## TiFeTe [F-43m]
GGA-PBEsol results
elastic constant C44: 70.27 GPa
Poisson's ratio (Hill average): 0.284
longitudinal speed of sound in a polycrystal: 5.896 km/s
transverse speed of sound in a polycrystal: 3.239 km/s
elastic Debye temperature: 423.6 K

## Sc₄TiN₄P [Cm]
GGA-PBEsol results
volume: 12.1 Å³ per atom

## Co₂PtNi [Pmmm]
EAM (force field) results
bulk modulus: 191 GPa

## ScNbVMo [Pm], +2.25% uniaxial strain along [100]
GGA-PBE results
volume: 17.2 Å³ per atom

## Ni₄Ge₈Si [I4₁/a]
GGA-PBE results
formation energy: 0.02 eV per atom

## InAlN₂ [R3m]
DFT-LDA results
hole mass (harmonic mean over directions): 0.344 m_e

## CsNaF₂ [R3̄m]
PBE0@PBE results
computed band gap: 8.64 eV

## K₃GaSe₃ [P2₁/c], -4.5% biaxial strain in the (010) plane, other dimensions held
HSE06@PBE results
computed smallest direct gap: 3.296 eV

## ScAgSn₂O₆ [I4̄2m]
GGA-PBEsol results
computed band gap: 1.16 eV

## Ba₂NiTl₂O₆ [Aea2]
PBE+U results
largest spin moment on one atom: 1.710 μB

## Zr₂SeTe₃ [P3m1]
rVV10 results
density of states within about 0.4 eV of the Fermi level: 0.420 states/eV per atom
shear modulus (Hill average): 13.40 GPa
Young's modulus (Hill average): 35.46 GPa
elastic constant C11: 82.23 GPa
elastic constant C12: 31.61 GPa
elastic constant C13: 15.05 GPa

## yttrium niobate [I4̄m2]
revTPSS results
remark: doubtful: it includes the strain energy of another functional's geometry
formation energy: -2.93 eV per atom

## scandium aluminate [R32], R3 order with 43% unlike pairs
HSEsol results
remark: doubtful: it includes the strain energy of another functional's geometry
energy relative to the R3c order: 48.11 meV/atom

## BaS [Pm-3m]
r²SCAN results
formation energy: -2.26 eV per atom
observed: BaS (Fm-3m): formation enthalpy -460 kJ/mol (298 K, tabulated standard enthalpy)

## TaW₂Mo₂C₅ [P6̄m2]
GGA-PBEsol results
formation energy: -0.24 eV per atom

## Zr₂Ti₂Hf₃Si₅ [C2], at 3 GPa
PET-MAD-S 1.6 (machine-learned potential) results
volume: 17.3 Å³ per atom

## SnGeO4 [P-421m]
GGA-PBEsol results
remark: doubtful: it includes the strain energy of another functional's geometry
formation energy: -1.72 eV per atom

## WMoN₂ [P6̄m2], P-6m2 order with 62% unlike pairs
LAK results
density of states within about 0.4 eV of the Fermi level: 0.535 states/eV per atom

## Ga2PAs [P3m1]
r²SCAN results
elastic Debye temperature: 395.1 K

## MgZnO2 [Cm], P3m1 order
DFT-LDA results
computed band gap: 1.97 eV
observed: Mg0.5Zn0.5O (alloy): band gap 4.5 eV (film, metastable solid solution)

## silicon carbide [R3̄m], +0.8% uniaxial strain along [11-20]
GFN1-xTB (tight binding) results
lowest optical phonon at the zone centre (negative if imaginary): 202.0 cm⁻¹

## antimony(III) telluride, freestanding sheet
DFT-LDA results
ionization energy: 5.11 eV

## rock-salt zinc(II) oxide
PBE+U results
volume: 10.1 Å³ per atom
observed: ZnO (P63mc): volume 11.90 Å³/atom (298 K, diffraction)

## scheelite thorium germanate, -0.75% biaxial strain in the (001) plane
r²SCAN results
static dielectric constant: 18.8